Computed values

Al1 C1 Hf1 Nb1 (P6₃mc) was studied in HSE06, where its calculated energy band gap equals 0.0 eV.
Within HSE06, Mg2 S3 Sr1 (P3̄m1) is found to have a calculated energy band gap of 3.5 eV.
Al1 B2 N3 (Imm2) (-0.5% strain applied along the [010] axis) was studied in LAK, where its calculated lowest direct bandgap equals 4.463 eV.
Within rVV10, I1 Te1 Tl3 (C2/m) is found to have an E_f of -0.5 eV atom⁻¹.
Within HSE06, La2 Pd1 Pt1 (Amm2) is found to have a density of states N(E) averaged over approximately EF ± 0.2 eV of 0.635 states/eV per atom and an average band velocity magnitude at EF of 5.636 10⁵ m/s.
TaIr (P4/mmm) was studied in HSE12s, where its calculated energy band gap equals 0.0 eV.
Within vdW-DF3-opt2, Ga1 O1 Sc3 (Pmmm) is found to have a calculated energy band gap of 0.0 eV.
Within HSE03, Ag1 Pt5 (C2/m) is found to have a calculated energy band gap of 0.0 eV.
Within r2SCAN, Al1 B1 Cu2 Se4 (I4̄) is found to have a static dielectric constant of 9.
CaAg (Cmcm) (on the lattice of YAg) was studied in r2SCAN, where its calculated energy band gap equals 0.0 eV.
Within r2SCAN, ordered Ag₂ZnSiSe₁.₅S₂.₅ (P1) is found to have a longitudinal sound velocity vl (polycrystalline) of 4.289 km s⁻¹, a S-wave velocity of the polycrystalline material of 2.011 km s⁻¹ and a ΘD (elastic) of 240.3 K.
Hf1 Pt1 Si1 (F4̄3m) was studied in PBEsol, where its direction-averaged n(0) equals 3.913 and its double refraction (ne − no) equals 0.000.
Within r2SCAN, Al1 Au1 Hg2 S4 (I4̄2m) (remark: without LO-TO splitting) is found to have a highest-frequency Γ mode without LO–TO splitting of 414 cm⁻¹.
Ag1 Se2 Y1 (P3m1) was studied in PET-OMAD-S (machine-learned potential), where its C44 equals 9.07 GPa, its maximum zone-centre phonon frequency ω_max of the modelled cell equals 206.7 cm⁻¹, its Poisson's ratio (Hill) equals 0.382, its longitudinal sound velocity vl (polycrystalline) equals 3.702 km s⁻¹, its S-wave velocity of the polycrystalline material equals 1.617 km s⁻¹ and its ΘD (elastic) equals 185.3 K.
ordered In₀.₅Ga₀.₅Pd (Cmcm) was studied in r2SCAN+SOC, where its E_f equals -0.5 eV atom⁻¹.
Within revTPSS, ScZrNi2 (Amm2) is found to have a density of states N(E) averaged over approximately EF ± 0.2 eV of 0.714 states/eV per atom and an average band velocity magnitude at EF of 3.203 10⁵ m/s.
Cr1 Te2 (P6₃/mmc) was studied in HSE12 (remark: not the ground state; doubtful), where its calculated lowest direct bandgap equals 1.090 eV.
Within r2SCAN, wurtzite CdTe (P6₃mc) (+1.5% biaxial strain parallel to (112̄0)) is found to have a cell length a of 4.668 Å, a unit cell dimension c of 7.711 Å, a D_calc of 5.560 g/cm^3, a mean distance to the closest neighbouring atom of 2.849 Å, a minimum distance from Cd to its nearest neighbors of 2.849 Å and a longest Cd bond length in the first coordination shell of 2.866 Å. As measured, unstrained CdTe (P63mc) has a = 4.57, c = 7.47 Å. As measured, unstrained CdTe (wurtzite, P63mc) has a density of 5.9 g/cm³ (300 K).
B2 Co1 N2 Ni1 Y2 (P4̄m2) was studied in MACE-MPA-0 (machine-learned potential), where its Hill shear modulus equals 96.45 GPa, its Young's modulus E in the Hill approximation equals 246.1 GPa, its C11 equals 294.4 GPa, its C12 equals 139.3 GPa, its C13 equals 124.2 GPa and its C33 equals 283.8 GPa.
Within MS0, ordered Mg₀.₅Hg₀.₅O (R3̄m) (at 4 GPa) is found to have a V/N of 13 A^3/atom.
K2 Na2 O4 Pb1 (C2/m) was studied in PBEsol, where its compression modulus equals 45 GPa.
Au1 Cu1 Li1 P1 Se4 (I4̄) was studied in mTASK (remark: doubtful), where its average electron effective mass equals 0.20 mₑ.
P1 Pd1 Sr1 (I4₁md) (-0.5% strain applied along the [100] axis) was studied in PBEsol, where its density of states N(E) averaged over approximately EF ± 0.2 eV equals 0.426 states/eV per atom, its strain-induced change in total energy equals 0.162 meV per atom and its longitudinal stress in uniaxial tension (+) or compression (−) equals -0.472 GPa.
Ba1 Mo1 N2 (P4/nmm) (in the unit cell of BaSnN₂) was studied in PET-MAD-S 1.6 (machine-learned potential) (remark: without LO-TO splitting), where its highest-frequency Γ mode without LO–TO splitting equals 816 cm⁻¹.